Benchmark for ZnC5PO3NH6Cl2 (P21/c)

Volume
- calculated, r²SCAN+D4: 12.8 Å³/atom
- measured: 12.99 Å³/atom (110 K, diffraction)